Simulation summary

- trigonal Ga8TeSe7 [P3m1], +1.5% uniaxial strain along [11-20], other dimensions held: B3LYP+SOC theoretical min. direct gap 1.359 eV
- hexagonal GeSiC2 [P-6m2], at 4.5 GPa: HSE06+D3(BJ) theoretical min. direct gap 2.259 eV
- orthorhombic barium trisulfide [Aea2], +1.2% uniaxial strain along [010]: DFT-HSE06 theoretical min. direct gap 2.195 eV [experimental value: BaS3 (P-421m): optical gap 2.6 eV (give or take 0.1, at room temperature, from a Tauc plot of transmittance, on a polycrystalline film)]
- tetragonal Sc3InN4 [I4/mmm], at 1.5 GPa: evGW@r2SCAN theoretical min. direct gap 2.059 eV
- rhombohedral InGa3AlSb5 [R3m], +2% biaxial strain in the (0001) plane: HISS theoretical min. direct gap 0.635 eV, strain energy per atom 9.328 meV/atom, ⟨σ∥⟩ (tension positive) 2.453 GPa
- monoclinic Sr2Sc2O5 [C2/m]: LMBJ theoretical min. direct gap 5.242 eV
- rhombohedral SbN9 [R-3], at 8 GPa: r2SCAN+D3(BJ) theoretical min. direct gap 2.249 eV
- tetragonal Na6S2Se [I4/mmm]: DD-RSH-CAM theoretical min. direct gap 4.328 eV
- monoclinic CsRbH4P2 [Pm]: B3PW91 theoretical min. direct gap 3.376 eV
- monoclinic In4Al3P6Sb [Cm], +1.5% shear strain between [001] and [010]: GW (G0W0 from PBEsol) theoretical min. direct gap 1.682 eV
- cubic TiIrP [F-43m], at 2 GPa: HISS theoretical min. direct gap 2.764 eV
- Li4AgAu3Te4 [C2/m]: RS-DDH theoretical min. direct gap 2.359 eV